Computed values

LDA predicts that cubic NaBa4Sb3O12 (space group No. 229) has a high-frequency relative permittivity of 4.37.
B3LYP predicts that Be2(BO3)(OH) (space group Pbca) (remark: of the electrons alone, at long wavelengths) has an optical refractive index of 1.57 and an optical anisotropy Δn of 0.0728. In the lab, it shows a refractive index of 1.59 (hambergite, at 589 nm, mean refractive index) and a size of the birefringence of 0.072 (hambergite, single crystal, at 589 nm, natural mineral).
revPBE gives cubic BN (space group No. 216) an E_form of -1.03 eV/atom. Measurements on it find a formation enthalpy of -266.8 kJ/mol (cubic (c-BN), 298 K, fluorine combustion calorimetry).
PBEsol predicts that orthorhombic BiO(IO3) (space group No. 29) has an E_form of -0.83 eV/atom.
r2SCAN0 predicts that LiNbO3-type LiTaO3 has a Debye temperature of 551 K. Experimentally, it has a Debye temperature of 452 K (diffraction, tantalum-rich crystal, X-ray Debye-Waller factor).
r2SCAN predicts that CoBr2 (space group P-3m1) has an E_form of -0.64 eV/atom. In experiments on CoBr2 (P-3m1), the formation enthalpy is -223 kJ/mol (trigonal).
PBE0 predicts that alpha-InCl (space group No. 198) has a calculated Eg (direct) of 3.57 eV.
revTPSS predicts that Ti2InC (space group P63/mmc) (remark: the same as without the splitting, since it is a metal in revTPSS) has a maximum Gamma-point phonon wavenumber with the LO-TO correction of 649 1/cm.
r2SCANh gives monoclinic K2FeGe3Se8 (space group No. 4) an E_form of -0.70 eV/atom.
BEEF-vdW predicts that Rb3Sb2Br9 (space group P-3m1) has a unit-cell parameter a of 8.064 Å and a cell parameter along the c axis of 9.945 Å. Experiment gives Rb3Sb2Br9 (P-3m1) a = 7.939, c = 9.718 Å (diffraction).
HSE06 gives γ-AgI an ε(0) of 6.5. Experimentally, it has a static permittivity of 10 (sphalerite).
vdW-DF3-opt2 gives tetragonal beryllium boride Be4B (space group No. 129) a G_iso of 151 GPa, an isotropic Young's modulus of 333 GPa, an effective isotropic Poisson ratio of 0.104, a stiffness matrix element C11 of 376 GPa, a stiffness matrix element C12 of -13.3 GPa and a stiffness matrix element C13 of 58.2 GPa. As measured, it has a shear modulus of 135 GPa (ceramic, contains BeO and BeB2 impurities and some porosity) and a Poisson's ratio of 0.094 (ceramic, 1.5% voids).
HSE06 gives double perovskite Ca2InNbO6 an ε(0) of 28.5. Measurements on Ca(In0.5Nb0.5)O3 (alloy, perovskite) find a static permittivity of 30 (ceramic, microwave frequency).
SCAN predicts that monoclinic K3YF6 has a unit-cell parameter a of 6.260 Å, a unit-cell edge length b of 6.542 Å, a cell parameter along the c axis of 10.717 Å and a lattice parameter β of 124.08 degrees. As measured, it has a = 6.338, b = 6.543 Å (single crystal, single-crystal X-ray diffraction, on the paper's own axes).
r2SCAN predicts that cyanospinel K2Zn(CN)4 has a V/N of 22.2 A^3/atom. When it is measured, the volume is 22.41 Å³/atom (diffraction).
G₀W₀@r2SCAN gives orthorhombic Sm4GaSbS9 (space group No. 41) (structure from r2SCAN relaxation) (remark: 4f levels left out) a calculated Eg (direct) of 3.52 eV. When it is measured, the optical gap is 2.23 eV (orthorhombic).
r2SCANh predicts that pyrochlore KOs2O6 (remark: in its own antiferromagnetic order) has a net spin moment of 0.00 μB per atom.
r2SCANh predicts that monoclinic Ca4GdO(BO3)3 (space group No. 8) has a V/N of 12.5 A^3/atom. Experimentally, it has a volume of 12.49 Å³/atom (diffraction).
BLYP predicts that orthorhombic iridium germanide IrGe (space group No. 62) has an E_form of -0.24 eV/atom. Measurements on IrGe (Pnma) find a formation enthalpy of -66.21 kJ/mol, or -0.3431 eV/atom (direct synthesis calorimetry).
r2SCAN predicts that CsCl-type ScCu has a unit-cell parameter a of 3.236 Å. In the lab, ScCu (Pm-3m) shows a = 3.256 Å (CsCl type, 298 K).
LAK gives cubic IrSn2 intermetallic (space group No. 225) a V/N of 22.3 A^3/atom. Experiment gives it a volume of 21.22 Å³/atom (diffraction).
revTPSS predicts that orthorhombic Mg10Si3O14(OH)4 (space group No. 34) has a stiffness matrix element C33 of 275 GPa, a stiffness matrix element C44 of 87.2 GPa and a stiffness matrix element C66 of 87.3 GPa.
BLYP predicts that Tl4Ta2S11 (space group P-1) (remark: it relaxed far from the starting structure) has a V/N of 32.8 A^3/atom. Experimentally, it has a volume of 25.74 Å³/atom (diffraction).
SCAN predicts that PtAs2 (space group Pa-3) has a unit-cell parameter a of 5.970 Å. As measured, PtAs2 (Pa-3) has a = 5.94 Å (sperrylite, pyrite type, X-ray diffraction).
optB86b-vdW predicts that tetragonal zinc manganese oxide ZnMn2O4 (space group No. 141) (remark: in its own antiferromagnetic order) has a net spin moment of 0.00 μB per atom.
HSE06+D3 predicts that portlandite (Ca(OH)2) has a compression modulus of 42 GPa. When Ca(OH)2 (P-3m1) is measured, the bulk modulus is 37.8 GPa (powder, static compression).
HSE06+D3 gives orthorhombic europium gallium selenide EuGa2Se4 (space group No. 70) a V/N of 25.2 A^3/atom. When it is measured, the volume is 26.18 Å³/atom (diffraction).
vdW-DF-cx predicts that β-GaS (space group No. 194) has a compression modulus of 32 GPa. Measurements on it find a bulk modulus of 37 GPa.
RPBE gives L12 ThRh3 a V/N of 17.9 A^3/atom. Experiment gives it a volume of 17.73 Å³/atom (diffraction).
r2SCANh predicts that orthorhombic nickel niobium oxide NiNb2O6 (space group No. 60) has a calculated VBM–CBM gap of 3.76 eV. As measured, it has a band gap of 2.2 eV (columbite-type orthorhombic).
r2SCAN gives rutile SnO2 (structure relaxed with r2SCAN+D4) (remark: of the electrons alone, at long wavelengths) an optical refractive index of 2.02 and an optical anisotropy Δn of 0.0861. Measurements on SnO2 (P42/mnm) find a refractive index of 2 (at 589 nm) and a size of the birefringence of 0.1 (cassiterite, single crystal, natural gem).
mTASK gives normal spinel MgAl2O4 (structure from r2SCAN relaxation) a calculated Eg (direct) of 8.35 eV.